La4Nb4W5O27 (Cmmm) / r2SCAN meta-GGA / net spin moment 0.00 Bohr magnetons per atom
Cs2NaBiCl6 (Fm-3m) / r2SCAN+rVV10 / net spin moment 0.00 Bohr magnetons per atom
GdTa3O6 (P6_322) / HSE06 hybrid DFT / theoretical E_g 2.15 eV
MgGa2Si2As4 (C2/m) / r2SCAN+rVV10 / G-modulus 33 GPa / Young's modulus E 83 GPa
Cs4TlZr7Ti4Nb7O42 (P1), (100) facet / r2SCAN meta-GGA (remark: may be polar) / γ_surf 0.28 J/m2
Ca3In2Si3O12 (Ia-3d) / HSE06 hybrid DFT / theoretical E_g 5.67 eV
NaBaCdBi (F-43m) / r2SCAN+rVV10 / G-modulus 11 GPa / Young's modulus E 28 GPa
BaSr7Ac8Ga8Ti8O48 (F-43m) / PBE0 / theoretical band gap in the presence of spin-orbit coupling 5.61 eV / ρ 7.37 g/cm3 / energy above the convex hull of competing phases 10 meV/atom
TiGeO4 (P2/c) / HSE06 hybrid DFT / heat of formation -2.41 eV/atom
TiIrSbO6 (P4_2nm) / HSE06 hybrid DFT / theoretical direct band gap 2.17 eV
YHfONTe (P-3m1) / r2SCAN meta-GGA / heat of formation -2.37 eV/atom
Na12Li4Al4GeTe12 (I23) / HSE06 hybrid DFT / heat of formation -0.87 eV/atom
YMg3Si4 (Amm2) / r2SCAN, from the optical spectrum / free-carrier plasma energy 4.08 eV
RuSiSe (Pmn21) / HSE06 hybrid DFT / smallest vertical energy difference, up to 5 eV, between the electron band and the next band near the conduction band edge in HSE06 0.19 eV
CuAl4Sb3Te2 (I-4m2) / r2SCAN meta-GGA / cell volume per atom 28.6 Å³/atom
ScAsS (P3m1) / r2SCAN meta-GGA / G-modulus 26 GPa / Young's modulus E 64 GPa
MnPtO4 (P2_12_12) / r2SCAN+U / heat of formation -1.27 eV/atom
Ca5Ni2In (I4/mcm) / r2SCAN meta-GGA / G-modulus 19 GPa / Young's modulus E 48 GPa
Ni2GaAl2 (P-3m1) / r2SCAN meta-GGA / G-modulus 93 GPa / Young's modulus E 230 GPa
L12 Fe3Ga (Pm-3m) / r2SCAN meta-GGA / width of the hyperbolic energy window 0.00 eV / CIELAB chroma C*_ab 8 / L* 85 / redness (a*) 2 / color coordinate b* 8 / lowest plasma energy E_p over electric-field directions 3.69 eV
Cd4BeTe5 (I-4) / DD-RSH-CAM with spin-orbit coupling / theoretical DD-RSH-CAM minimum direct gap minus fundamental gap 0.00 eV
TaRe5Te8 (P1), (001) facet / r2SCAN+rVV10 / γ_surf 0.39 J/m2
MgZn2Se2S (P3m1) / TASK / theoretical direct–fundamental bandgap difference (TASK) 0.00 eV
SrZnSiS4 (P3_1) / TASK / theoretical direct–fundamental bandgap difference (TASK) 0.06 eV
Hf4InGaC2 (P-6m2), spin-orbit: if heavy / the Boltzmann equation for a metal (r2SCAN, scaled by Ziman's formula, with PBEsol's spin-orbit correction) / phonon-limited resistivity at 77 K from the Ziman formula (r2SCAN, including any spin-orbit correction) 2.72 μΩ-cm
Li2LaAlSe4 (I-42m) / r2SCAN, of the electrons alone, at long wavelengths / birefringence Δn 0.008 / refractive index 2.483
ZnIn2GeN4 (Pc) / r2SCAN+rVV10 / cell volume per atom 13.2 Å³/atom
K8Ag4InAl3As8 (P222) / r2SCAN meta-GGA / high-frequency dielectric constant ε_∞ (r2SCAN) 7.67
Zr2Nb6MoPb (P4/mmm) / r2SCAN meta-GGA / ρ 8.86 g/cm3 / energy above the convex hull of competing phases 84 meV/atom / atomization energy per atom 5.87 eV/atom / N(E_F) 0.94 per eV per atom
θ-CuAl2 (I4/mcm) / r2SCAN+rVV10 / G-modulus 45 GPa / Young's modulus E 119 GPa [experiment: shear modulus = 41.4 GPa (4.2 K, ultrasonic pulse-echo), Young's modulus = 105 GPa (body-centred tetragonal)]
La2Ti4O11 (P2_1) / r2SCAN meta-GGA / net spin moment 0.00 Bohr magnetons per atom
hafnium silicon telluride (P4/nmm) / r2SCAN+D4 / ρ 8.24 g/cm3 / energy above the convex hull of competing phases -19 meV/atom / N(E_F) 0.21 per eV per atom [experiment: density = 8.47 g/cm³ (calculated from lattice parameters)]